DFT results

r²SCAN+D3(BJ)-ATM gives chalcopyrite MgGeSb2 a cell volume per atom of 31.0 A^3/atom.
AM05 gives Cs1 Na1 O4 Os1 (I-4) (-1% biaxial strain in the (100) plane) a cell volume per atom of 23.7 A^3/atom.
PET-OMAD-S (machine-learned potential) gives S1 Se2 Sn5 Te2 (R3m) a cell volume per atom of 27.5 A^3/atom.
PBEsol predicts that ScF3 (Pm-3m) has a cell volume per atom of 16.2 A^3/atom. In experiments on it, the volume is 16.15 Å³/atom (300 K, diffraction).
r²SCAN+SOC gives Ba2 Ga1 Rh2 (R-3m) a cell volume per atom of 33.0 A^3/atom.
Stillinger-Weber (force field) predicts that Cd1 Hg5 S4 Te2 (P3m1) (+2% uniaxial strain along [11-20]) has a cell volume per atom of 27.7 A^3/atom.
HSE06 predicts that Br5 Cs2 K1 O1 Zr1 (I4mm) has a cell volume per atom of 36.3 A^3/atom.
WC predicts that Al2 As1 Cu1 S2 (I-4m2) has a cell volume per atom of 19.7 A^3/atom.
LDA predicts that Cd1 S4 Se2 Zn5 (P3m1) (at 2 GPa) has a cell volume per atom of 20.1 A^3/atom.
r²SCAN+D3(BJ)-ATM gives I1 K1 O6 Pt1 (P312) a cell volume per atom of 15.4 A^3/atom.
r²SCAN+D3(BJ) predicts that Hf2 Pt1 V1 (Fm-3m) has a cell volume per atom of 17.5 A^3/atom.
HSE06 predicts that Bi1 K3 Nb2 O9 (P-3m1) has a cell volume per atom of 13.1 A^3/atom.
OFR2 gives Al4 Co3 Ru1 (P4/mmm) a cell volume per atom of 11.7 A^3/atom.
Hartree-Fock gives Bi2ScAlO6 (R3) (remark: doubtful) a cell volume per atom of 13.3 A^3/atom.
r²SCAN+D3(BJ) predicts that In2 N3 P2 Sc3 (C2/m) has a cell volume per atom of 15.2 A^3/atom.
LDA predicts that Li1 Mg2 N1 S1 (P4/mmm) has a cell volume per atom of 13.2 A^3/atom.